HSE06 hybrid DFT predicts that Ga2NiPtZr8 (P422) has a mean density of states in a window of roughly ±0.4 eV centred on EF of 0.903 states/eV per atom.
DFT (PBEsol) gives BNi2 (P63/mmc) a calculated VBM–CBM gap of 0.00 eV. Measurements on BNi2 (I4/mcm) find a band gap of 0 eV (metallic, no gap).
PET-MAD-S 1.6 (machine-learned potential) gives SSc2Zn (Cmcm) a cell volume per atom of 18.6 A^3/atom.
DFT (PBEsol) gives Co3Nb2Ru (R-3m) an E_f of -0.16 eV/atom.
HSE06 hybrid DFT gives CuNi5Sb2 (R-3m) a mean density of states in a window of roughly ±0.4 eV centred on EF of 0.384 states/eV per atom.
MACE-MPA-0 (machine-learned potential) predicts that Cd2Mg2S4SeTeZn2 (Cm) (2/2 superlattice) has a cell volume per atom of 25.4 A^3/atom.
r2SCAN+rVV10 gives Al2AsGa2N2P (Amm2) (1/1 superlattice) a calculated VBM–CBM gap of 0.00 eV.
Stillinger-Weber (force field) predicts that SeTeZn2 (I-42d) has a cell volume per atom of 25.6 A^3/atom.
DFT (PBEsol) predicts that BV (Pnma) has a cell volume per atom of 8.9 A^3/atom. Measurements on BV (Cmcm) find a volume of 9.43 Å³/atom (diffraction).
DFT-LDA gives CdMo3 (Pm-3n) (remark: doubtful: it includes the strain energy of another functional's geometry) an E_f of 0.32 eV/atom.
r2SCAN meta-GGA gives cubic SZn a cell volume per atom of 19.6 A^3/atom. In the lab, SZn (F-43m) shows a volume of 20.51 Å³/atom (diffraction).
DFT (PBEsol) gives AlLaTe2 (Pm) a cell volume per atom of 28.2 A^3/atom.